Computed values

With DFT-r2SCAN, we obtain for H$_6$P$_2$Si$_3$ (I2$_1$3) a cell volume per atom of 22.1 A^3/atom.
Calculations on Y2ZrGeSe6 (C2/m) with r2SCAN+rVV10 yield a cell volume per atom of 26.7 A^3/atom.
With DFT-r2SCAN, we obtain for Li$_2$MoTe$_3$ (Pma2) a cell volume per atom of 25.9 A^3/atom.
Calculations on FeO$_3$Y (R3m) with DFT-r2SCAN yield a cell volume per atom of 12.6 A^3/atom. When FeO3Y (Pnma) is measured, the volume is 11.19 Å³/atom (diffraction).
With r2SCAN+U, we obtain for F$_4$NiPd (P2$_1$/c) a cell volume per atom of 12.4 A^3/atom.
Calculations on rhombohedral Sb2Se3 (R-3m) with r2SCAN+rVV10 yield a cell volume per atom of 27.2 A^3/atom. Measurements on Sb2Se3 (Pnma) find a volume of 26.92 Å³/atom (diffraction).
With r2SCAN+U, we obtain for CuLa$_5$O$_{15}$Ti$_3$ (P3c1) a cell volume per atom of 12.2 A^3/atom.
With DFT-r2SCAN, we obtain for Co$_3$Ru$_4$Ta (P$\bar{6}$m2) a cell volume per atom of 13.1 A^3/atom.
Calculations on Ba$_4$CuN$_3$ (C2/m) with DFT-r2SCAN yield a cell volume per atom of 25.6 A^3/atom.
Calculations on F$_8$HfSi (Pca2$_1$) with r2SCAN+rVV10 yield a cell volume per atom of 12.6 A^3/atom.
Calculations on Cu$_3$O$_4$Zr (P1) with DFT-r2SCAN yield a cell volume per atom of 11.0 A^3/atom.
Calculations on Ir2VO7 (P2/c) with r2SCAN+rVV10 yield a cell volume per atom of 10.3 A^3/atom.
Calculations on dhcp Co with DFT-r2SCAN yield a cell volume per atom of 10.7 A^3/atom. In the lab, Co (Fm-3m) shows a volume of 11.17 Å³/atom (diffraction).
With r2SCAN+rVV10, we obtain for CoO2H (Pbcn) a cell volume per atom of 6.7 A^3/atom. Experimentally, CoO2H (P63/mmc) has a volume of 7.77 Å³/atom (diffraction).
With DFT-r2SCAN, we obtain for GeN$_3$Ta (I$\bar{4}$m2) a cell volume per atom of 11.3 A^3/atom.
With DFT-r2SCAN, we obtain for CaO$_4$Sc$_2$ (P$\bar{6}$) a cell volume per atom of 11.9 A^3/atom. As measured, CaO4Sc2 (Pnma) has a volume of 12.20 Å³/atom (diffraction).
Calculations on CoGeMoSe$_6$ (Pca2$_1$) with r2SCAN+rVV10 yield a cell volume per atom of 23.4 A^3/atom.
Calculations on PSV$_6$ (Pm$\bar{3}$) with DFT-r2SCAN yield a cell volume per atom of 12.0 A^3/atom.
Calculations on Co$_3$GePd$_3$Si$_2$ (P$\bar{6}$2m) with DFT-r2SCAN yield a cell volume per atom of 13.0 A^3/atom.
With r2SCAN+rVV10, we obtain for O$_5$TiW (P2$_1$/c) a cell volume per atom of 11.1 A^3/atom.
With r2SCAN+rVV10, we obtain for AcS$_3$Sb (P2$_1$/c) a cell volume per atom of 25.9 A^3/atom.
With r2SCAN+rVV10, we obtain for Se$_6$SnTi$_2$ (P$\bar{3}$1m) a cell volume per atom of 23.7 A^3/atom.
With DFT-r2SCAN, we obtain for Ba$_3$HfO$_5$ (C2) a cell volume per atom of 17.9 A^3/atom.
With DFT-r2SCAN, we obtain for AlF$_2$LuO$_2$ (C2/c) a cell volume per atom of 10.8 A^3/atom.
With r2SCAN+rVV10, we obtain for Ge$_2$RbTe$_3$Tl (P2$_1$3) a cell volume per atom of 34.0 A^3/atom.
With r2SCAN+rVV10, we obtain for CuTe (P4/nmm) (no spin) a cell volume per atom of 22.7 A^3/atom. Experiment gives CuTe (Pmmn) a volume of 21.37 Å³/atom (diffraction).
With r2SCAN+rVV10, we obtain for PdIn2SiSe6 (I41/amd) a cell volume per atom of 24.2 A^3/atom.
With r2SCAN+rVV10, we obtain for Ag$_2$CuO$_4$Se (P$\bar{1}$) a cell volume per atom of 13.5 A^3/atom.
Calculations on MgN$_4$Ta$_2$ (Cmcm) with DFT-r2SCAN yield a cell volume per atom of 11.1 A^3/atom.
With DFT-r2SCAN, we obtain for Be$_9$Co$_2$Si (P$\bar{4}$m2) a cell volume per atom of 8.1 A^3/atom.
With r2SCAN+U, we obtain for O$_7$Si$_2$Ti$_2$ (C2/m) a cell volume per atom of 11.1 A^3/atom.
Calculations on Ca$_2$Cu$_3$Mn$_3$O$_{24}$Tc$_8$ (Pm$\bar{3}$) with DFT-HSE06 yield a cell volume per atom of 10.8 A^3/atom.